crystal  space group  case  measured  method  remark  result
francium gold selenide (FrAu<sub>3</sub>Se<sub>2</sub>)  P-3m1  I incorporated on the Se sublattice, 1/12 substitution  -  hybrid DFT (HSE06)  doubtful: it includes the strain energy of another functional's geometry  ΔE<sub>sub</sub> 1.54 eV
(11-20)-oriented intermetallic Ba<sub>2</sub>CuZn surface  R3m  8.9-Å-thick slab  -  r²SCAN+SOC  -  electronic DOS in a window of about ±0.2 eV centered on the Fermi energy 0.946 states/eV per atom
NaGeCl3  R3c  -  -  hybrid DFT (HSE06)  -  computed maximum bandgap in the neighbourhood of the Fermi energy 4.704 eV; computed HOMO-LUMO energy gap ΔE<sub>HL</sub> 4.704 eV
intermetallic Sc<sub>2</sub>AuGa<sub>3</sub>  P3m1  neutral Au vacancy defect, simulation box of 36 atoms  -  DFT (r2SCAN)  -  mean radial shift ⟨Δr⟩ of the defect's first neighbours (negative if inward) -0.081 Å; greatest distance moved by any host atom 0.162 Å
A15 Nb<sub>3</sub>Pb  -  -  volume 18.30 Å³/atom (diffraction)  PET-MAD-S 1.6 (machine-learned potential)  -  cell volume per atom 19.3 Å³/atom
Bi3 Ir1 O7  No. 63  Cl at the O position (Cl_{O}) (site 2 of 4), site fraction 1/28  -  DFT (r2SCAN)  -  length of lattice vector a 7.659 Å; unit cell dimension b 10.91 Å; lattice parameter c 7.689 Å; average distance from the dopant site to its 2 nearest neighbors 2.295 Å; relative change in mean atomic volume 4.411 %
WSb2S  C2/m  -  -  hybrid DFT (HSE06)  doubtful: it includes the strain energy of another functional's geometry  ΔH<sub>f</sub> -0.28 eV atom⁻¹
CaMg2Cu4  I4/mcm  (100) surface, 7.7 Å film  -  DFT (r2SCAN)  doubtful  electronic DOS in a window of about ±0.2 eV centered on the Fermi energy 0.340 states/eV per atom
nickel selenide (NiSe)  P6<sub>3</sub>/m  (0001) slab, 5.6-Å-thick slab  -  PBEsol+DMFT  -  computed energy gap 0.00 eV
(101)-oriented intermetallic Ir<sub>4</sub>CuAl<sub>5</sub> surface  P4/mmm  8.8-Å-thick slab  -  HLE17  -  electronic DOS in a window of about ±0.2 eV centered on the Fermi energy 0.460 states/eV per atom
magnesium bismuth oxide (MgBi<sub>2</sub>O<sub>6</sub>)  P4<sub>2</sub>/mnm  Pb incorporated on the Bi sublattice, x_Pb = 25%  -  MS0  -  total spin moment per cell 0.938 Bohr magnetons; largest local spin magnetic moment μ<sub>spin</sub> 0.102 Bohr magnetons
tetragonal InTe  I4/mcm  -  band gap 0.22 eV (polycrystal, optical absorption)  hybrid DFT (HSE06)  -  computed maximum bandgap in the neighbourhood of the Fermi energy 0.364 eV; computed HOMO-LUMO energy gap ΔE<sub>HL</sub> 0.364 eV